| Crystal | Symmetry | System | Theory | Calculated direct gap Eg,dir [eV] | measured |
|---|---|---|---|---|---|
| 2H-WTe₂ | P6₃/mmc | - | optB88-vdW | 0.883 | - |
| alpha-cristobalite SiO2 | P41212 | +1.2% biaxial strain in the (001) plane | revPBE+D3(BJ) | 5.842 | unstrained SiO2 (P42/mnm): optical gap 8.75 eV (single crystal, 290 K, optical absorption threshold) |
| ZnSiS₃ | R3c | [0001] axis strained uniaxially by +1% | HSE06@PBE | 1.143 | - |
| LiScS₂ | R3̄m | under biaxial strain of -2% in the (0001) plane | DFT-PBE | 2.397 | - |
| ordered CdSe₀.₅Te₀.₅ | P3m1 | - | DFT-PBEsol | 0.157 | - |
| GaAl2N3 | Cm | Cm order with 44% unlike pairs | DFT-PBEsol | 3.279 | GaAl2N3 (alloy, P63mc): band gap 4.87 eV (film, optical transmittance and reflectance) |
| ZnO | P4₂/mnm | under biaxial strain of +2% in the (001) plane | DFT-r2SCAN | 1.117 | unstrained ZnO (wurtzite, P63mc): band gap 3.2 eV |
| PbCdTe₂ | P3m1 | - | DFT-PBEsol | 1.305 | - |